With r²SCAN, we obtain for ordered Zr0.5Hf0.5O2 [P2_1, monoclinic] a mean Hf-site bond distance (CN = 7) of 2.140 angstrom.
With GGA-PBE, we obtain for K3OS2 [P3, trigonal] a cell volume per atom of 27 Å^3/atom.
With r²SCAN, we obtain for FO3TeV [P2_1/m, monoclinic] a total magnetic moment per atom of 0.0 μB per atom.
Experiment gives unstrained ZnO (P63mc) a band gap of 3.4 eV. Calculations on wurtzite ZnO [P63mc] (on the lattice of MgO) with GGA-PBE yield a theoretical lowest direct bandgap of 0.852 eV.
With GGA-PBEsol, we obtain for SrSnTi2O6 [P4mm] (remark: without LO-TO splitting) a highest phonon wavenumber at q = 0 (without LO–TO splitting) of 798 cm⁻¹.
With optB88-vdW, we obtain for AuCuSn8 [C222, orthorhombic] (uniaxial strain ∥ [100]: +2%, transverse dimensions constant) (remark: doubtful) a density of states within about 0.2 eV of the Fermi energy of 0.546 states/eV per atom.
Calculations on As4S4TeSe [Imm2] (-3% uniaxial strain along [100]) with PET-MAD-S 1.6+D3(BJ) (machine-learned potential) yield an energy difference ΔE with respect to the unstrained lattice of 5.533 meV atom⁻¹ and an applied uniaxial stress (σ > 0 for tension) of -2.250 GPa.
Experiment gives GdNi2 (Fd-3m) a saturation moment per atom of 2.37 μB (C15 Laves (MgCu2 type)). Calculations on cubic Laves phase GdNi2 with GGA-PBEsol yield a total magnetic moment per atom of 0.0 μB per atom.